1. triclinic Ir$_4$Ge$_5$Te$_3$ (P1): r²SCAN+rVV10 atomic volume 20 Å³/atom
2. cubic SnIr$_4$Ti$_3$HfSb$_3$ (P$\bar{4}$3m): r²SCAN atomic volume 20 Å³/atom
3. LiSi2As3 (Cmc21): r²SCAN atomic volume 22 Å³/atom
4. cubic TaHgBa$_2$O$_6$ (Fm$\bar{3}$m): r²SCAN atomic volume 15 Å³/atom
5. cubic Nb$_2$Ti$_2$Cu$_3$O$_{12}$ (Pn$\bar{3}$): r²SCAN+U atomic volume 11 Å³/atom
6. tetragonal Hg$_4$AuPt$_3$Sc$_4$ (P4mm): r²SCAN atomic volume 19 Å³/atom
7. tetragonal WTa$_9$ (P4/m): r²SCAN atomic volume 18 Å³/atom
8. half-Heusler IrNbGe (F$\bar{4}$3m): r²SCAN atomic volume 18 Å³/atom [observed: IrNbGe (Pnma): volume = 15.52 Å³/atom (diffraction)]